MnLaGe<sub>2</sub>O<sub>7</sub> [Cmme, #67]
functional: PBE+U
volume: 12.6 Å³/atom

Na<sub>2</sub>H<sub>2</sub>OS [Pm, #6], uniaxial strain ε = +1.6% along [001]
functional: PET-OMAD-S (machine-learned potential)
volume: 14.0 Å³/atom

orthorhombic HfNbO4 [#31]
functional: GGA-PBE
volume: 12.5 Å³/atom

ZrZnCe<sub>2</sub>O<sub>6</sub> [Fm-3m, #225]
functional: SevenNet-0 (machine-learned potential)
volume: 13.5 Å³/atom

Cd<sub>2</sub>Zn<sub>2</sub>LaNaP<sub>4</sub> [Pm, #6], uniaxial strain ε = +1% along [010]
functional: GGA-PBEsol
volume: 20.9 Å³/atom

Ba<sub>2</sub>AsTaO<sub>6</sub> [P4/mmm, #123]
functional: GGA-PBEsol
volume: 13.9 Å³/atom

Mn2Pt3Si2 [Pbam]
functional: GGA-PBE
volume: 15.2 Å³/atom

FePt2Ni [P4/mmm], -1.2% uniaxial strain along [001]
functional: EAM (force field)
volume: 12.7 Å³/atom

CoP<sub>6</sub>Te<sub>2</sub> [P-62m, #189]
functional: GGA-PBEsol
volume: 19.5 Å³/atom

ordered InP<sub>0.2</sub>As<sub>0.8</sub> [R3m, #160]
functional: GFN1-xTB (tight binding)
volume: 27.8 Å³/atom

Pu2C3-type Lu<sub>2</sub>C<sub>3</sub>
functional: r²SCAN
volume: 12.8 Å³/atom

HfCuBaO<sub>4</sub> [I4mm, #107], at 8 GPa
functional: CHGNet 0.3.0 (machine-learned potential)
volume: 13.1 Å³/atom

AgCu2Sb2 [P-3m1], at 2 GPa
functional: GGA-PBE
volume: 19.3 Å³/atom

CdI<sub>2</sub> [R-3m, #166]
functional: LDA
volume: 33.7 Å³/atom
measured: CdI2 (P3m1): volume 35.45 Å³/atom (diffraction)

ZrHfS<sub>2</sub>Se<sub>2</sub> [P-3m1, #164]
functional: MACE-MPA-0+D3(BJ) (machine-learned potential)
volume: 23.5 Å³/atom

WHfO<sub>5</sub> [Pmn2<sub>1</sub>, #31]
functional: MACE-MPA-0 (machine-learned potential)
volume: 14.7 Å³/atom

C [Fd-3m, #227], biaxial ε<sub>∥</sub> = +0.75%, (111) plane
functional: PET-OMat-S+D3(BJ) (machine-learned potential)
volume: 5.7 Å³/atom
measured: unstrained C (Fd-3m): volume 5.67 Å³/atom (303 K, diffraction)

Ag4VO4 [I-4]
functional: GGA-PBEsol
volume: 14.3 Å³/atom

SnCsCl<sub>2</sub>Br perovskite [P4/mmm, #123], biaxial ε<sub>∥</sub> = +1%, (001) plane
functional: r²SCAN
volume: 37.0 Å³/atom

ZrHf<sub>5</sub>N<sub>6</sub> [P-6m2, #187]
functional: GGA-PBEsol
volume: 11.5 Å³/atom

ordered CdS<sub>0.5</sub>Te<sub>0.5</sub> [P3m1, #156], biaxial ε<sub>∥</sub> = +3%, (0001) plane
functional: PBE+D4
volume: 30.7 Å³/atom

hcp Ag [P6<sub>3</sub>/mmc, #194], biaxial ε<sub>∥</sub> = -0.75%, (0001) plane
functional: EAM (force field)
volume: 17.0 Å³/atom
measured: unstrained Ag (P63/mmc): volume 17.81 Å³/atom (diffraction)

PtSn4-type Sn<sub>4</sub>Ir
functional: r²SCAN
volume: 23.2 Å³/atom
measured: Sn4Ir (I41/acd): volume 22.66 Å³/atom (diffraction)

ordered Mg<sub>0.25</sub>Zn<sub>0.75</sub>O [Cc, #9]
functional: GGA-PBEsol
volume: 11.9 Å³/atom

Ga3AlAs4 [P3m1]
functional: rev-vdW-DF2
volume: 23.8 Å³/atom

rock-salt BaS [Fm-3m, #225], uniaxial strain ε = +1% along [001]
functional: PET-MAD-S 1.6 (machine-learned potential)
volume: 33.3 Å³/atom
measured: unstrained BaS (Fm-3m): volume 32.58 Å³/atom (diffraction)

fcc Ti
functional: GGA-PBE
volume: 17.3 Å³/atom
measured: Ti (P63/mmc): volume 17.66 Å³/atom (diffraction)

LiNaSb<sub>2</sub>Se<sub>4</sub> [Pmm2, #25]
functional: GGA-PBEsol
volume: 24.0 Å³/atom

Si2N2O [Cmc21], -1% uniaxial strain along [100]
functional: LDA
volume: 11.8 Å³/atom
measured: unstrained Si2N2O (Cmc21): volume 11.70 Å³/atom (diffraction)

Al3PAs2 [Imm2]
functional: GGA-PBE
volume: 22.7 Å³/atom

IrMo [R-3m, #166], biaxial ε<sub>∥</sub> = +3%, (0001) plane
functional: GGA-PBEsol
volume: 15.3 Å³/atom
measured: unstrained IrMo (Pmma): volume 14.64 Å³/atom (diffraction)

TiZrBa<sub>2</sub>O<sub>6</sub> [Pmm2, #25]
functional: MACE-MPA-0 (machine-learned potential)
volume: 14.5 Å³/atom